First-principles data

Experimentally, C10H2Cl4F3NO2 (P-1) has a volume of 14.04 Å³/atom (113 K, diffraction). According to r2SCAN+rVV10, C10H2Cl4F3NO2 (P-1) has a volume of 14 Å³/atom.